DFT results

According to PBEsol, ordered Cd<sub>0.75</sub>Hg<sub>0.25</sub>Te [P-43m, cubic] has a cell volume per atom of 34 Å^3/atom.

At the MACE-MPA-0 (machine-learned potential) level, GeSiN<sub>2</sub>O [Cc, monoclinic] shows a cell volume per atom of 13 Å^3/atom.

At the PBE level, Ho<sub>2</sub>Co<sub>3</sub>Ga<sub>9</sub> [Cmcm, orthorhombic] shows a cell volume per atom of 16 Å^3/atom.

At the PBE+U level, LiVW<sub>2</sub>O<sub>9</sub> [P-3m1, trigonal] shows a highest spin moment of any atom of 0.000 Bohr magnetons.

At the PBEsol level, cadmium tetraphosphide [P2<sub>1</sub>/c, monoclinic] (+2.25% [001] uniaxial strain) shows a cell volume per atom of 20 Å^3/atom. In the lab, unstrained CdP4 (P21/c) shows a volume of 20.67 Å³/atom (diffraction).

At the PBE level, RbCl [Pm-3m] (remark: without LO-TO splitting) shows a highest Γ-point phonon frequency of 83 1/cm. Experimentally, RbCl (Fm-3m) has a highest zone-centre phonon of 118 cm⁻¹ (film, far-infrared transmission).

According to LDA, MnFe<sub>2</sub>Ni [P4/mmm, tetragonal] (-2% [001] uniaxial strain) (remark: doubtful) has an average transverse strain of 0.660 %.

According to PBE, B2 SiRu (with the lattice vectors of AlRu) (remark: doubtful) has a mean Fermi speed of 8.019 10⁵ m/s.

According to PBE, Ge3Si7 [R3m] (+3% biaxial strain in the (0001) plane) has an elastic strain energy of 21.64 meV per atom and an average of the two in-plane principal stresses (tension taken as positive) of 5.200 GPa.

According to LDA+U, potassium chromate(VI) [Cmcm, orthorhombic] has a theoretical minimum direct band gap of 3.243 eV.

At the r²SCAN level, YScIn<sub>2</sub>N<sub>4</sub> [Cm, monoclinic] (+1.5% shear deformation between [001] and [010]) shows an average nearest-neighbor distance ⟨d<sub>NN</sub>⟩ of 2.290 Å, a shortest center-to-vertex distance in the In coordination polyhedron of 2.298 Å and a distance from indium to the furthest atom in its first coordination sphere of 2.397 Å.

At the EAM (force field) level, Fe<sub>2</sub>Co<sub>3</sub>Pt<sub>3</sub> [P-4m2, tetragonal] (+2.4% [001] uniaxial strain) shows an elastic strain energy of 1.752 meV per atom and an axial stress under uniaxial loading (tensile positive) of 2.024 GPa.

At the PET-MAD-S 1.6+D3(BJ) (machine-learned potential) level, ordered Ge<sub>1.5</sub>Si<sub>1.5</sub>N<sub>4</sub> [Pm, monoclinic] (biaxial ε<sub>∥</sub> = -1%, (001) plane) shows an elastic strain energy of 3.042 meV per atom and an average of the two in-plane principal stresses (tension taken as positive) of -4.349 GPa.

According to PBE+D3(BJ), pyrite copper disulfide (input geometry: Pbca) has an electronic DOS in a window of about ±0.4 eV centered on the Fermi energy of 0.482 states/eV per atom and an energy difference ΔE with respect to the Pnnm phase of -3.42 meV per atom.

According to r²SCAN, HfGe3Si2N8 [Pm] has a theoretical minimum direct band gap of 2.758 eV.

According to vdW-DF-cx, MgZn<sub>5</sub>Se<sub>3</sub>Te<sub>3</sub> [P3m1, trigonal] (remark: doubtful: the differences between the cells may be largely numerical noise or rounding) has a harmonic average of the effective mass of holes over crystal directions of 0.256 m_0.

According to PBEsol, Cd<sub>2</sub>CuO<sub>3</sub> [Immm, orthorhombic] (biaxial ε<sub>∥</sub> = -0.5%, (100) plane) has a theoretical bandgap energy of 0.0 eV.

According to r²SCAN+D3(BJ), Sn<sub>2</sub>CGe [P3m1, trigonal] has an electronic DOS in a window of about ±0.4 eV centered on the Fermi energy of 0.159 states/eV per atom.

According to MACE-MPA-0 (machine-learned potential), AuCu3In2 [P-6m2] has a lowest zone-center optical phonon frequency (negative if imaginary) of -43.63 1/cm.

At the PBE level, CaReH9 [P63/mmc] (remark: without LO-TO splitting) shows a highest Γ-point phonon frequency of 2120 1/cm.

At the LDA level, HfTiO4 [I-4m2] shows a unit-cell edge length a of 3.850 Å, a lattice constant c of 9.955 Å, a volumetric mass density of 6.535 g/cm3 and an average nearest-neighbor distance ⟨d<sub>NN</sub>⟩ of 1.963 Å. Measurements on HfTiO4 (Pbcn) find a density of 7.21 g/cm³.

At the HSE06@PBE level, GaAl2PAs2 [P3m1] (+2.25% biaxial strain in the (0001) plane) shows a theoretical minimum direct band gap of 1.403 eV.

According to MACE-MPA-0 (machine-learned potential), GaBSb<sub>2</sub> [P-4m2, tetragonal] (pressure: 4 GPa) has a cell volume per atom of 22 Å^3/atom.

According to HSE06, ordered Sn<sub>0.5</sub>Si<sub>0.5</sub>C [P3m1, trigonal] (P3m1 ordered phase, 38% dissimilar pairs) (remark: doubtful: it includes the strain energy of another functional's geometry) has a relative energy taking the P3m1 atomic ordering with 25% unlike-species pairs as zero of -7.201 meV per atom.

At the PBE level, MoAg [P-6m2] shows an electronic DOS in a window of about ±0.2 eV centered on the Fermi energy of 0.729 states/eV per atom and a mean Fermi speed of 6.005 10⁵ m/s.

According to GW (G0W0 from PBE), wurtzite aluminum arsenide [P6<sub>3</sub>mc, hexagonal] (with the lattice vectors of GaAs) has a theoretical minimum direct band gap of 2.619 eV. Measurements on unstrained AlAs (zincblende, F-43m) find a smallest direct gap of 3.14 eV (300 K, transmission).

At the PBE level, Zn<sub>2</sub>TiGeO<sub>6</sub> [R3, rhombohedral] shows a volumetric mass density of 5.487 g/cm3, an average nearest-neighbor distance ⟨d<sub>NN</sub>⟩ of 1.920 Å, a unit-cell edge length a of 5.094 Å, a lattice constant c of 14.03 Å and a ⟨d<sub>NN</sub>⟩ (Ti site, 6-fold coordination) of 1.991 Å.

At the r²SCAN level, ordered InP<sub>0.4</sub>As<sub>0.6</sub> [Imm2, orthorhombic] shows a cell volume per atom of 27 Å^3/atom.

At the HSEsol level, Sn<sub>2</sub>ZrGeO<sub>8</sub> [Pmm2, orthorhombic] shows a theoretical minimum direct band gap of 2.050 eV.

At the revPBE+D3(BJ) level, ordered Mg<sub>0.5</sub>Zn<sub>0.5</sub>O [Pmm2, orthorhombic] (Pmm2 ordered phase) (remark: doubtful: it includes the strain energy of another functional's geometry) shows an E<sub>form</sub> of -2.0 eV per atom.

According to PET-MAD-S 1.6 (machine-learned potential), InGaAl4N6 [Cm] has a cell volume per atom of 11 Å^3/atom.

At the LDA level, a sheet of ordered Bi<sub>2</sub>S<sub>1.5</sub>Te<sub>1.5</sub> (uniaxial strain of +3% in the sheet plane, transverse to the shortest primitive vector, no Poisson relaxation) shows a conduction-band effective mass of 0.11 m_0.